Simulation summary

bronze-phase TiO₂, biaxial ε∥ = +2.4%, (001) plane
functional: PET-OMat-S (machine-learned potential)
volume per atom: 12.6 Å3/atom
measured: unstrained TiO2 (P42/mnm): volume = 10.41 Å³/atom (diffraction)

Mg₄GeSiO₈ in P3m1, +1.6% strain along [0001], no Poisson relaxation
functional: PET-MAD-S 1.6 (machine-learned potential)
elastic strain energy: 2.845 meV per atom
uniaxial tensile stress (negative in compression): 5.293 GPa